First-principles data

| Compound | Symmetry | System | Method | Remark | Result | experiment |
|---|---|---|---|---|---|---|
| C₈H₁₂CoN₂O₄S (100) surface | Pmc2₁ | H-terminated, with N beneath, from the bulk band edges | hybrid DFT (HSE06) | - | electron affinity 2.15 eV | - |
| Y2B5 | P21/c | (001) surface, ending in half a plane of Y over B | DFT (r2SCAN) | - | surface energy 2.20 J/m2 | - |
| Cu₅O₁₀P₂ | P1̄ | - | DFT (r2SCAN) | - | calculated band gap 1.07 eV | - |
| hexagonal InNi₂ (112̄0) surface | - | InNi2-terminated, with InNi2 beneath | DFT (r2SCAN) | - | work function 4.58 eV | - |
| Sc₂CaS₄ | Pnma | - | DFT (r2SCAN) | - | volume 20.8 Å³/atom | volume 20.63 Å³/atom (diffraction) |
| SrSc2F8 | C2/m | interstitial H, in the growth that favours it most | r2SCAN with HSE06 band edges | further charges may be stable | formation energy with Fermi level in mid gap 0.37 eV | - |
| C₇H₁₂Li₂O₁₁S (100) surface | P1̄ | terminated by half a plane of H, with half a plane of H₄O₄, H, HO, 2 C, half a plane of H and O beneath | r2SCAN+rVV10 | - | tensile surface stress averaged over directions 0.1 N/m | - |
| Ta₄SiC₂ (130) surface | Cmcm | Si-terminated, with Ta beneath | DFT (r2SCAN) | - | surface energy 1.91 J/m2 | - |
| 15R-SiC | R3m | Si vacancy, site 3a at 0 0 0.27, in the growth that favours it most | r2SCAN with HSE06 band edges | - | formation energy with Fermi level in mid gap 6.09 eV | - |
| ordered GeTe₀.₇₅Se₀.₂₅ (101̄) surface | P2/c | Ge₄Te₃Se-terminated, with Ge₄Te₃Se beneath, from the bulk band edges | hybrid DFT (HSE06) | - | electron affinity 3.63 eV | - |
| Gd₅La₃O₁₂ (101) surface | I2₁2₁2₁ | LaO₂-terminated, with Gd₂O₂ beneath, from the bulk band edges | hybrid DFT (HSE06) | - | electron affinity 0.09 eV | - |
| orthorhombic Al₆Mn (111) surface | - | Al-terminated, with Al and Al beneath | DFT (r2SCAN) | - | work function 4.28 eV | - |
| GaN | - | Ni migration by the interstitial mechanism, wurtzite, charge +2, unpaired electrons: 2 | DFT (r2SCAN) | this method missed its lab check | migration barrier (within the (0 0 1) plane) 1.50 eV | - |
| In₃Rh₄Sc (101) surface | I4/mmm | terminated by half a plane of In, with Rh, In, Rh and Sc beneath | DFT (r2SCAN) | - | work function 4.41 eV | - |
| Bi₂SrB₄O₁₀ (010) surface | P1̄ | terminated by half a plane of O, with B beneath, from the bulk band edges | hybrid DFT (HSE06) | - | ionization energy 6.73 eV | - |
| Rh₅B₄ (101̄0) surface | P6₃/mmc | terminated by half a plane of Rh, with Rh₃B₄ beneath | DFT (r2SCAN) | - | surface energy 2.57 J/m2 | - |
| DyRbS₂ | R3̄m | Fe-on-Dy substitution | r2SCAN+rVV10 with HSE06 band edges | - | zero phonon line (hole capture at charge -1) 1.84 eV; relaxation energy (hole capture at charge -1) 0.40 eV; mean phonon energy (hole capture at charge -1) 27 meV; lower bound on the Huang Rhys factor (hole capture at charge -1) 14.8; classical barrier to nonradiative capture (hole capture at charge -1) 1.28 eV; emission peak if radiative (hole capture at charge -1) 1.44 eV | - |
| monoclinic As₂Se₃ | P2₁/c | Sn-on-As substitution, Wyckoff 4e, fractional coordinates (0.37, 0.2, 0.76), defect formation energy minimized over allowed chemical potentials | r2SCAN+rVV10 with HSE06 band edges | - | formation energy with Fermi level in mid gap 0.76 eV | - |
| BiInTeS2 | P21/m | Pb on Bi's site, in the growth that favours it most | r2SCAN+rVV10 with HSE06 band edges | - | formation energy with Fermi level in mid gap 0.22 eV | - |
| In3AlSb4 | P-43m | Al vacancy | hybrid DFT (HSE06) | further charges may be stable | transition level above valence band (+3/+1) 0.12 eV; transition level below conduction band (+3/+1) 0.72 eV; transition level above valence band (+1/-3) 0.52 eV; transition level below conduction band (+1/-3) 0.32 eV | - |
| Al₅Lu₃O₁₂ garnet | - | O monovacancy | DD-RSH-CAM | further charges may be stable | transition level above valence band (+2/+1) 4.76 eV; transition level below conduction band (+2/+1) 3.77 eV; transition level above valence band (+1/0) 5.14 eV; transition level below conduction band (+1/0) 3.39 eV | - |
| BaY4Si5O17 | P21/m | Ba on Y's site, site 4f at 0.35 0.66 0.02 | r2SCAN with HSE06 band edges | further charges may be stable | unpaired electrons (charge 0) 1; unpaired electrons (charge -1) 0.00 | - |
| Cu₄BaAs₂ (0001) surface | R3̄m | Cu-terminated, with Cu and As beneath | DFT (r2SCAN) | - | outer atoms move out from slab middle (Cu) -0.44 Å | - |
| V₂Zn₂BaO₈ (101̄1) surface | P3̄ | O-terminated, with Zn beneath, from the bulk band edges | hybrid DFT (HSE06) | - | electron affinity 2.52 eV | - |